DFT results

Crystal & Space group & Case & Functional & Remark & Result & expt. \\
\hline
altaite (PbTe) & - & - & PBEsol & - & computed band gap 0.61 eV & band gap 0.3 eV (approximate) \\
WMoS₄ & P6̄m2 & (0001)-plane biaxial strain: +0.5% & PBE+D3(BJ) & - & lattice constant a 3.168 Å; lattice constant c 12.10 Å; density 6.446 g/cm³; mean distance to the nearest neighbour 2.407 Å; shortest distance from S to its first shell of neighbours 2.403 Å; longest distance from S to its first shell of neighbours 2.410 Å & - \\
RhCoAs & Pnma & ε = +3.6% along [010], all other strain components zero & PBE & - & net magnetic moment 0.16 μB/atom & - \\
Fe2Co2PtNi7 & Pmm2 & +1.5% biaxial strain in the (001) plane & PBE & - & net magnetic moment 1.13 μB/atom & - \\
TaCoAl & Cmmm & - & LDA & - & density of states within about 0.2 eV of the Fermi level 0.796 states/eV per atom & - \\
Pt₄SiGe₃ & Pm & (100)-plane biaxial strain: +1% & PET-OMAD-S (machine-learned potential) & - & energy relative to the unstrained cell 1.470 meV/atom; mean in-plane stress, positive in tension 1.431 GPa & - \\
BaGeCl₄ & P4/nmm & - & optB88-vdW & - & volume 27.3 Å³/atom & - \\
Pb₂CuCdO₄ & P4/mmm & - & PBE & - & volume 17.2 Å³/atom & - \\
Ga₆PAs₅ & P3m1 & (101̄0)-plane biaxial strain: +2.4% & PET-OMAD-S+D3(BJ) (machine-learned potential) & - & volume 22.3 Å³/atom & - \\
Cs₂PbSnBr₆ & P4/mmm & (110)-plane biaxial strain: -2.4% & PBE & - & energy relative to the unstrained cell 5.081 meV/atom; mean in-plane stress, positive in tension -0.831 GPa & - \\
2H-WTe₂ & - & - & LDA & - & bulk modulus 46 GPa & - \\
Pt₃Al₇ & Im3̄m & - & MEAM (force field) & - & volume 17.9 Å³/atom & - \\
brannerite-type ZnV₂O₆ & C2/m & -2.4% strain applied along the [010] axis & LDA & - & volume 10.4 Å³/atom & unstrained ZnV2O6 (C2): volume 11.07 Å³/atom (diffraction) \\
W₃Cu₂Al₄ & C222 & - & EAM (force field) & - & volume 16.1 Å³/atom & - \\
Zr2CN & R-3m & +0.5% biaxial strain in the (0001) plane & PW91 & - & density of states within about 0.2 eV of the Fermi level 0.257 states/eV per atom; mean Fermi velocity 8.065 10⁵ m/s & - \\
InBAsSb & Pmm2 & +1% (001) biaxial strain, out-of-plane dimension fixed & PBE+D3 & - & density of states within about 0.2 eV of the Fermi level 0.411 states/eV per atom; mean Fermi velocity 6.564 10⁵ m/s & - \\
AgAu₃C₈ & Amm2 & - & SevenNet-l3i5 (machine-learned potential) & doubtful: it includes the strain energy of another functional's geometry & formation energy 2.21 eV/atom & - \\
InGa₅As₅Sb & P3m1 & - & MACE-MPA-0 (machine-learned potential) & without LO-TO splitting & highest zone-center phonon frequency 240 cm-1 & - \\
diamond-cubic Ge & Fd-3m & - & PET-OMat-S (machine-learned potential) & - & volume 24.0 Å³/atom & volume 22.64 Å³/atom (298 K, diffraction) \\
defect chalcopyrite CdIn₂Se₄ & - & - & PBE & - & formation energy -0.58 eV/atom & - \\
Mo₇Rh₃ & P3m1 & - & PBEsol & - & density of states within about 0.2 eV of the Fermi level 1.065 states/eV per atom & - \\
cubic perovskite PbZrO₃ & - & - & PBEsol & - & computed band gap 2.23 eV & - \\
WMoO₆ & P4/mmm & - & PBE & - & formation energy -2.01 eV/atom & - \\
ε-FeSi & P2₁3 & - & SevenNet-l3i5 (machine-learned potential) & - & volume 11.0 Å³/atom & - \\
RhAuPb₄ & I422 & - & PBE & - & density of states within about 0.2 eV of the Fermi level 0.511 states/eV per atom & - \\
Nb₃W₄ & Cm & [010]–[001] shear strain: +1.5% & PBE & doubtful: the differences between the cells may be largely numerical noise or rounding & density of states within about 0.2 eV of the Fermi level 0.547 states/eV per atom & - \\
LuCuSbI & P3m1 & - & PET-OMat-S+D3(BJ) (machine-learned potential) & without LO-TO splitting & highest zone-center phonon frequency 207 cm-1 & - \\
Pt₂GeNi & Pmn2₁ & - & r2SCAN+rVV10 & - & density of states within about 0.2 eV of the Fermi level 0.698 states/eV per atom & - \\
TiSiO₄ & P2 & - & rigid-ion Morse (force field) & - & lowest optical phonon at the zone centre (negative if imaginary) 31.99 cm⁻¹ & - \\
Al₄PAs₃ & Pmm2 & - & GFN1-xTB (tight binding) & - & volume 21.6 Å³/atom & - \\
moncheite (PtTe₂) & - & - & r²SCAN & - & lowest optical phonon at the zone centre (negative if imaginary) 110.9 cm⁻¹ & - \\
Ba₃VRu₂O₉ & P6₃/mmc & - & r²SCAN & - & largest spin moment on one atom 0.030 μB & - \\